Simulation summary

Y₃IrAl₃SnGe in P-6, ε_[11-20] = -0.75%, uniaxial by SOGGA → near-Fermi-level density of states (DOS, window half-width ≈ 0.2 eV) 0.264 states/eV per atom
Au₅NiAs in P4/mmm by DFT-r2SCAN → compression modulus 127 GPa
ZnPb₃Se₂Te₂ in R3m by DFT-r2SCAN → calculated E_gap 0.8 eV
C₁₀H₂Cl₂O₂S₂ in C2/c by DD-r2SCANH → calculated smallest valence-to-conduction band gap at the same k-point 2.460 eV
K2SeF2Cl4 in I4/mmm by DD-RSH-CAM → calculated E_gap 4.8 eV
pyrite-type platinum diphosphide in Pa-3 by DFT-PBEsol → volume 15 Å³ per atom [experiment: volume = 15.40 Å³/atom (diffraction)]
NbV₂Se₄Te₂ in P3m1, collinear AFM, moments changing sign from one (11-20) plane to the next by MS-B86bl → calculated E_gap 0.0 eV
NiTi in P-3, +1% [0001] uniaxial strain, lateral dimensions fixed by MACE-MPA-0 (machine-learned potential) → strain energy per atom 0.768 meV/atom, uniaxial normal stress (compression negative) 1.776 GPa
Mg₃CdPbO₆ in R3m, with the lattice vectors of Mg₃CdSnO₆ by DFT (LDA) → near-Fermi-level density of states (DOS, window half-width ≈ 0.4 eV) 0.414 states/eV per atom
Ca₂MnO₃ in Immm, ε_[010] = +1.2%, uniaxial by OFR2 → total magnetic moment per atom 0.0 μB/atom
C₁₄H₈S₆ in P2₁/c, 4 GPa by r2SCAN+D3(BJ) → lowest ω_opt(Γ) (< 0 if imaginary) 23.32 cm-1
HgBrI in Cmc21 by HSE06+D3 → calculated smallest valence-to-conduction band gap at the same k-point 3.359 eV, median of the optical transition energies 6.734 eV [experiment: HgBrI (alloy, Cmc21): band gap = 2.7 eV (approximate absorption edge from UV-vis diffuse reflectance)]